crystal & symmetry & method & volume [Å³ per atom] & measured \\
\hline
PtLa₄Se₂S & P2/m, No. 10 & r2SCAN+rVV10 & 27.5 & - \\
ordered Cs₀.₄Li₀.₆Br & C2/m, No. 12 & r2SCAN+rVV10 & 30.4 & - \\
Tl₃Y₅ & P6₃/mcm, No. 193 & DFT-r2SCAN & 29.3 & - \\
Al₉PdBa & P6₃/mmc, No. 194 & DFT-r2SCAN & 19.2 & - \\
Mn₂Sr₂O₅ & P4/mmm, No. 123 & r2SCAN+U & 12.8 & Mn2Sr2O5 (Pbam): volume = 12.58 Å³/atom (diffraction) \\
LaRu2B2 & I4/mmm & DFT-r2SCAN & 16.1 & - \\
ZnPt₄Mn₃ & Pmmm, No. 47 & DFT-r2SCAN & 14.6 & - \\
InPt₂Pr₂ & P4/mbm, No. 127 & DFT-r2SCAN & 24.2 & - \\
CdCeTlBr₆ & P-31c, No. 163 & r2SCAN+U & 37.4 & - \\
C₄H₁₄N₂O₁₀Te₂V₂ & P-1, No. 2 & r2SCAN+U+rVV10 & 9.7 & volume = 10.01 Å³/atom (100 K, diffraction) \\
Ga₃IrCo₂Zr₃ & P-62m, No. 189 & DFT-r2SCAN & 16.1 & - \\
C₁₅H₁₇N₃O₃ & P-1, No. 2 & r2SCAN+rVV10 & 8.9 & - \\